Calculated properties

When orthorhombic Al2As3B2N (#38) is calculated with HSE06, the computed band gap is 0.00 eV.
When TiCr2AlC2 (P63/mmc) (+3.38% shear strain between [11-20] and [0001]) is calculated with PBEsol+DMFT, the computed band gap is 0.00 eV.
We ran HSE06 on alpha-cristobalite germanium dioxide (#92) (-1% axial strain in the [100] direction) and found that its computed band gap is 5.56 eV. When unstrained GeO2 (rutile, P42/mnm) is measured, the band gap is 4.68 eV (10 K, optical absorption).
When trigonal MoNbS6W (#156) (-1.5% axial strain in the [11-20] direction) is calculated with rVV10, the computed band gap is 0.00 eV.
We ran HSEsol on tetragonal V8W (#139) and found that its computed band gap is 0.00 eV.
We ran GW (G0W0 from r2SCAN) on orthorhombic ordered Cd0.6Hg0.4S (#44) and found that its computed band gap is 1.12 eV.
When orthorhombic C3Te2 (#64) is calculated with r2SCAN+D3(BJ) (remark: doubtful), the computed band gap is 0.60 eV.
We ran PBEsol on KTaO2 (P63/mmc) and found that its computed band gap is 0.99 eV.